HgGaAlS3Se (space group P1), Sb substituting for Hg, 1 in 5 by DSH (remark: doubtful) → theoretical largest gap near EF 1.401 eV
triclinic In4Ga4SSe7 (space group P1), neutral selenium self-interstitial (Se_i), 32-atom simulation cell by HISS+SOC → theoretical largest gap near EF 1.552 eV, theoretical energy of the lowest unoccupied state relative to the highest occupied state 1.552 eV
orthorhombic SnGe2Si5 (space group Amm2), lead dopant on a tin site (PbSn), 1 out of 4 by HISS+SOC → theoretical largest gap near EF 0.357 eV, theoretical energy of the lowest unoccupied state relative to the highest occupied state 0.357 eV
weberite Na2NiFeF7, cobalt dopant on a nickel site (CoNi), 1 out of 4 by HSEsol (remark: not the ground state; doubtful) → theoretical largest gap near EF 2.302 eV
K3LiIrO4 (space group C2/c) by hybrid DFT (HSE06) → theoretical largest gap near EF 2.254 eV, theoretical energy of the lowest unoccupied state relative to the highest occupied state 2.254 eV, maximum atom-resolved spin moment 1.448 Bohr magnetons
InGaAl2P4 (space group Amm2) by TASK → theoretical largest gap near EF 2.126 eV, theoretical energy of the lowest unoccupied state relative to the highest occupied state 2.126 eV
hexagonal SiO2 (silica) (space group P6322), beryllium dopant on a silicon site (BeSi), 1 out of 12 by DD-RSH-CAM (remark: doubtful: the cell's symmetry or starting geometry may have kept it from a lower structure) → theoretical largest gap near EF 4.688 eV, theoretical energy of the lowest unoccupied state relative to the highest occupied state 3.702 eV, maximum atom-resolved spin moment 0.559 Bohr magnetons; vs expt.: undoped SiO2 (phase not stated): band gap 8.95 eV
orthorhombic CsKCdPb (space group Ama2), gallium dopant on a lead site (GaPb), 1 out of 8 by HISS (remark: doubtful) → theoretical largest gap near EF 0.481 eV, theoretical energy of the lowest unoccupied state relative to the highest occupied state 0.481 eV
CaBiS2Br (space group C2/m), O substituting for S (4-fold site), 1 in 12 by CAM-B3LYP → theoretical largest gap near EF 5.149 eV, theoretical energy of the lowest unoccupied state relative to the highest occupied state 5.149 eV
trigonal MgCd3Se2Te2 (space group P3m1), neutral tellurium self-interstitial (Te_i), 48-atom simulation cell by DFT-LDA → theoretical largest gap near EF 0.313 eV, theoretical energy of the lowest unoccupied state relative to the highest occupied state 0.313 eV
ilmenite NiTiO3 (space group R-3), Pb substituting for Ni, 1 in 8 by DFT (r2SCAN) (remark: not the ground state) → theoretical largest gap near EF 1.674 eV, theoretical energy of the lowest unoccupied state relative to the highest occupied state 1.674 eV
tetragonal Pb3SnSe2Te2 (space group P4mm), neutral tin antisite on the lead site (SnPb) (site 2 of 3), 32-atom simulation cell by DFT-LDA → theoretical largest gap near EF 0.225 eV, theoretical energy of the lowest unoccupied state relative to the highest occupied state 0.225 eV
SnPt3Se8 (space group C2/m), neutral Pt interstitial, 24-atom cell by r2SCAN+SOC → theoretical largest gap near EF 0.206 eV, theoretical energy of the lowest unoccupied state relative to the highest occupied state 0.206 eV
orthorhombic Bi2S2Se (space group Immm) by MN15 → theoretical largest gap near EF 2.489 eV, theoretical energy of the lowest unoccupied state relative to the highest occupied state 2.489 eV
orthorhombic Cu2InGaO4 (space group Imm2), sulfur dopant on an oxygen site (SO) (site 4 of 4), 1 out of 16 by TM → theoretical largest gap near EF 0.593 eV, theoretical energy of the lowest unoccupied state relative to the highest occupied state 0.593 eV
monoclinic NiWO4 (nickel tungstate) (space group C2/m) by hybrid DFT (HSE06) → theoretical largest gap near EF 4.617 eV, theoretical energy of the lowest unoccupied state relative to the highest occupied state 4.617 eV, maximum atom-resolved spin moment 1.732 Bohr magnetons; vs expt.: NiWO4 (P2/c): optical gap 3.0 eV (from a Tauc plot that assumes an indirect gap, at room temperature, by optical absorption, on a platelet of compacted powder), ordered moment 2.25 μB (for Ni, by neutron diffraction, on a single crystal)
orthorhombic Cs3ReO4 (space group Imm2), fluorine dopant on an oxygen site (FO) (5-fold site), 1 out of 16 by DFT (PBEsol) → theoretical largest gap near EF 0.904 eV, theoretical energy of the lowest unoccupied state relative to the highest occupied state 0.904 eV
InGa7P2As6 (space group Cmm2), neutral In-on-Ga antisite (site 1 of 5), 32-atom cell by DFT (r2SCAN) → theoretical largest gap near EF 1.060 eV, theoretical energy of the lowest unoccupied state relative to the highest occupied state 1.060 eV
tetragonal InBN2 (space group I-42d) by DFT (PBEsol) → theoretical largest gap near EF 1.901 eV, theoretical energy of the lowest unoccupied state relative to the highest occupied state 1.901 eV
orthorhombic BiInS3 (space group Pnma), cadmium dopant on a bismuth site (CdBi), 1 out of 8 by hybrid DFT (HSE06) → theoretical largest gap near EF 2.349 eV, theoretical energy of the lowest unoccupied state relative to the highest occupied state 0.000 eV; vs expt.: BiInS3 (Pnma): band gap 1.3 eV (film, 500 nm, optical absorption)
Ga2SeS, I substituting for Se in a sheet, 1 in 8 by r2SCAN+D4 → theoretical largest gap near EF 1.461 eV, theoretical energy of the lowest unoccupied state relative to the highest occupied state 0.539 eV
InS (space group Pnnm), Te substituting for S, 1 in 16 by hybrid DFT (HSE06) → theoretical largest gap near EF 2.103 eV, theoretical energy of the lowest unoccupied state relative to the highest occupied state 2.103 eV; vs expt.: undoped InS (Pnnm): band gap 1.9 eV (single crystal, 300 K, optical measurements)
Sr3CaF8 (space group I4/mmm), Na substituting for Ca, 1 in 4 by N12 → theoretical largest gap near EF 7.302 eV, theoretical energy of the lowest unoccupied state relative to the highest occupied state 0.000 eV
monoclinic Sb2S2Se (space group C2/m), arsenic dopant on a sulfur site (AsS) (3-fold site), 1 out of 12 by rev-vdW-DF2 → theoretical largest gap near EF 0.646 eV, theoretical energy of the lowest unoccupied state relative to the highest occupied state 0.000 eV; vs expt.: Sb2S2Se (alloy, Pnma): band gap 1.42 eV (film, optical transmission)
tetragonal Cs5AgBr4 (space group I4/mmm) by DFT (r2SCAN) → theoretical largest gap near EF 1.820 eV, theoretical energy of the lowest unoccupied state relative to the highest occupied state 1.820 eV
monoclinic Cd3ZnSSe3 (space group Pm), neutral sulfur antisite on the selenium site (SSe) (site 3 of 3), 32-atom simulation cell by hybrid DFT (HSE06) → theoretical largest gap near EF 1.660 eV, theoretical energy of the lowest unoccupied state relative to the highest occupied state 1.660 eV
Cs3ZnH5 (space group I4/mcm), boron substitutional on zinc, sublattice concentration 1/4 by DFT (PBEsol) → theoretical largest gap near EF 2.331 eV, theoretical energy of the lowest unoccupied state relative to the highest occupied state 0.000 eV
NaAlSe2 (space group C2/m), neutral Al vacancy, 32-atom cell by DFT (r2SCAN) → theoretical largest gap near EF 1.646 eV, theoretical energy of the lowest unoccupied state relative to the highest occupied state 0.453 eV
triclinic copper tungstate (space group P-1), bismuth dopant on a copper site (BiCu), 1 out of 4 by PBE0 (remark: not the ground state; doubtful) → theoretical largest gap near EF 1.706 eV; vs expt.: undoped CuWO4 (triclinic, wolframite-related, P-1): band gap 2.3 eV (300 K, optical absorption)
rhombohedral La2FeSnO6 (space group R-3), zirconium dopant on a lanthanum site (ZrLa), 1 out of 6 by HSE12s (remark: not the ground state; doubtful) → theoretical largest gap near EF 2.754 eV
monoclinic Hg3Zn3SeTe5 (space group Pm) by r2SCANh → theoretical largest gap near EF 0.730 eV, theoretical energy of the lowest unoccupied state relative to the highest occupied state 0.730 eV
monoclinic La4LuScO9 (space group Cm), chlorine dopant on an oxygen site (ClO) (site 1 of 9), 1 out of 18 by HSE12s → theoretical largest gap near EF 3.845 eV, theoretical energy of the lowest unoccupied state relative to the highest occupied state 1.345 eV, total spin moment ms of the cell 1 Bohr magnetons